Computed values

DFT-r2SCAN predicts that monoclinic GaInLi2O4 in C2/m, No. 12 has an average volume per atom of 10 A^3/atom.

r2SCAN+D3(BJ) predicts that monoclinic MgP2TiTe6 in C2, No. 5 (remark: not the ground state; doubtful: it includes the strain energy of another functional's geometry) has a ΔE_f of -0.3 eV per atom.

optB88-vdW gives rhombohedral Ru6TaN7 in R-3, No. 148 (remark: doubtful: it includes the strain energy of another functional's geometry) a ΔE_f of 0.1 eV per atom.

DFT-PBE gives Cs2LiAlH6 in Fm-3m a harmonic mean of the directional hole effective masses of 0.784 mₑ.

SevenNet-0 (machine-learned potential) predicts that tetragonal ZrO2 in P42/nmc, No. 137 has a C44 of 5.32 GPa, a Poisson's ratio ν_H in the Hill approximation of 0.381, a longitudinal sound speed in the polycrystalline material of 5.925 km/s, an isotropic aggregate V_S of 2.595 km/s and a Debye characteristic temperature from elastic data of 383.7 K. Experimentally, it has a Poisson's ratio of 0.31 (298 K, partially stabilised with 3 mol% Y2O3). Experimentally, ZrO2 (phase not stated) has a longitudinal speed of sound of 7020 m/s (ceramic, sample density 5.70 g/cm3) and a transverse speed of sound of 3660 m/s (ceramic, sample density 5.70 g/cm3).

DFT (LDA) gives ScInN2 in Cm a ΔE_f of -1.1 eV per atom.

r2SCAN+D4 predicts that AlB2Sb3 in P-6m2 has an average volume per atom of 23 A^3/atom.

DFT-r2SCAN gives a free-standing 2D crystal of Ta2PdS4Se2 a near-Fermi-level density of states (DOS, window half-width ≈ 0.2 eV) of 0.140 states/eV per atom.

PBE+D3(BJ) gives W4Se5Te3 in P3m1 (-0.5% uniaxial strain along [1-100]) a calculated bandgap of 0.6 eV.

DFT-r2SCAN gives HfW2NbO8 in P2/m a near-Fermi-level density of states (DOS, window half-width ≈ 0.4 eV) of 0.418 states/eV per atom.

PBE+SOC gives cubic AlGa3N4 in P-43m, No. 215 (+0.5% uniaxial strain parallel to [111]) a calculated direct gap E_g,dir of 2.191 eV. Experimentally, AlGa3N4 (alloy, P63mc) has a band gap of 3.95 eV (film, 106 nm, 300 K, spectroscopic ellipsometry).

DFT-r2SCAN gives hexagonal SnSiC2 in P63mc, No. 186 (-2.4% (0001) biaxial strain) an E(ε) − E(0) of 21.42 meV atom⁻¹ and a mean in-plane normal stress in the tension-positive convention of -11.31 GPa.

PBE+D3(BJ) gives trigonal Ga3InSe2S2 in P3m1, No. 156 an average volume per atom of 24 A^3/atom.

DFT-r2SCAN gives tetragonal TiZrHf2O8 in I-42m, No. 121 (-1% uniaxial strain parallel to [110]) (remark: doubtful) an electron effective mass m* of 2.61 mₑ.

DFT-PBEsol predicts that monoclinic NbLiO3 in C2/m, No. 12 (-0.75% (010) biaxial strain) has a calculated direct gap E_g,dir of 3.589 eV. When unstrained NbLiO3 (R3c) is measured, the smallest direct gap is 4.12 eV (optical absorption).

DFT-PBEsol gives rhombohedral Mg5SeTe4 in R3m, No. 160 an electron effective mass m* of 0.20 mₑ.

DFT-PBEsol gives cubic Cd3Ni in Pm-3m, No. 221 (in the PdCd3 lattice) a calculated bandgap of 0.0 eV.

DFT-PBEsol predicts that rhombohedral AlHf5SiC3 in R3m, No. 160 (+2% (0001) biaxial strain) has a cell parameter a of 3.322 angstrom, a c of 48.60 angstrom, a density of 10.55 g/cm3, an average nearest-neighbour interatomic distance of 2.394 angstrom, a shortest Al nearest-neighbour distance of 2.983 angstrom and a distance from aluminum to the furthest atom in its first coordination sphere of 3.322 angstrom.

DFT-PBEsol predicts that orthorhombic PbZnS2 in Pmmn, No. 59 (remark: doubtful) has an average high-frequency dielectric constant of 14.08 and a mean long-wavelength refractive index of 3.753.

rigid-ion Morse (force field) predicts that tetragonal Ba3GeO5 in I4/mcm, No. 140 (+1% (001) biaxial strain) has an average volume per atom of 18 A^3/atom.

DFT-r2SCAN gives orthorhombic FeCd2AsO6 in Cmc21, No. 36 a maximum site-projected spin moment of 3.960 μB.

PET-OMat-S (machine-learned potential) predicts that monoclinic HfO2 in P21/c, No. 14 (+3% (001) biaxial strain) has an E(ε) − E(0) of 24.74 meV atom⁻¹ and a mean in-plane normal stress in the tension-positive convention of 10.93 GPa.

PBE+U gives orthorhombic CrNi2P2O9 in Iba2, No. 45 a net spin moment of 0.0 μB/atom.

GFN1-xTB (tight binding) gives Ga3PAs2 in Pmm2 (+2% biaxial strain in the (100) plane) an average volume per atom of 24 A^3/atom.

DFT (LDA) gives monoclinic GaAlSc2Mg2O8 in Pm, No. 6 (-0.8% uniaxial strain parallel to [100]) an average volume per atom of 11 A^3/atom.

DFT (LDA) predicts that KLaTi2O6 in P4/mmm (+2.4% shear strain between [100] and [001]) has an E(ε) − E(0) of 2.269 meV atom⁻¹ and a shearing stress of 2.608 GPa.

revPBE predicts that rhombohedral AlScN2 in R-3m, No. 166 has a ΔE_f of -1.3 eV per atom.

DFT-r2SCAN predicts that hexagonal BiAu2 in P63/mmc, No. 194 (at a pressure of 1.5 GPa) has an average volume per atom of 22 A^3/atom. In the lab, BiAu2 (Fd-3m) at ambient pressure shows a volume of 20.87 Å³/atom (diffraction).

MACE-MPA-0 (machine-learned potential) gives trigonal AlCuRh in P3m1, No. 156 (at a pressure of 9 GPa) (remark: without LO-TO splitting) a highest-frequency Γ mode without LO–TO splitting of 368 cm^-1.

DFT (LDA) predicts that trigonal AlGaN2 in P3m1, No. 156 (+2% uniaxial strain parallel to [0001]) has an average volume per atom of 11 A^3/atom.

PBE+U gives rhombohedral AlGa6Ag3Gd in R-3c, No. 167 a ΔE_f of -0.2 eV per atom.

DFT-PBEsol gives trigonal AlGa3In2N6 in P3m1, No. 156 a calculated direct gap E_g,dir of 0.526 eV.